Task: estimate the DFT-PBE result for As-site Se (SeAs) (next to 1 Ga and 3 In) in trigonal ordered In₀.₅Ga₀.₅As (space group P3m1) (substitution level 1/18).
Answer: lattice constant a 4.235 Å, lattice constant c 6.934 Å, mean distance from the doped site to its 4 nearest neighbours 2.707 Å and change in volume per atom 0.753 %

Q: What does DFT (r2SCAN) give for Y substituting for Mg in MgZn3O4 (space group P3m1) (1 in 4)?
A: The lattice constant a is 3.316 Å, the lattice constant c is 10.34 Å, the mean distance from the doped site to its 4 nearest neighbours is 2.126 Å and the change in volume per atom is 3.755 %.

Q: What does DFT-PBE give for MnP-type NiSi (space group Pnma) (remark: doubtful: the k-mesh, or the interpolation on it, may be too coarse)?
A: The lattice constant a is 5.157 Å, the lattice constant b is 3.384 Å and the lattice constant c is 5.600 Å.
Experimentally, NiSi (Pnma) has a = 5.178, b = 3.331 Å (orthorhombic Pnma, Pnma setting, powder XRD, on the paper's own axes).

Task: estimate the DFT (r2SCAN) result for Sb-site Sn (SnSb) in cubic Na₃SbO₄ (space group P4̄3n) (substitution level 1/4).
Answer: lattice constant a 6.203 Å, mean distance from the doped site to its 4 nearest neighbours 1.967 Å and change in volume per atom 0.346 %

Task: estimate the DFT-PBEsol result for monoclinic SnSi₂Ge₃ (space group Cm).
Answer: lattice constant a 13.41 Å, lattice constant b 4.046 Å and lattice constant c 5.728 Å

Task: estimate the DFT-PBE result for SnGe5Si2 (space group P3m1).
Answer: lattice constant a 4.084 Å and lattice constant c 13.47 Å

Task: estimate the DFT-PBEsol result for Au-site Cu (CuAu) in monoclinic TiAu₄ (space group C2/m) (substitution level 1/24).
Answer: lattice constant a 9.088 Å, lattice constant b 3.950 Å, lattice constant c 6.442 Å, mean distance from the doped site to its 12 nearest neighbours 2.813 Å and change in volume per atom -0.951 %

Q: What does DFT (r2SCAN) give for Cl substituting for Se (next to 3 Cd and 1 Mn) in CdMnSe2 (space group Cm) (1 in 16)?
A: The lattice constant a is 7.315 Å, the lattice constant b is 4.264 Å, the lattice constant c is 7.383 Å, the mean distance from the doped site to its 4 nearest neighbours is 2.726 Å and the change in volume per atom is 0.840 %.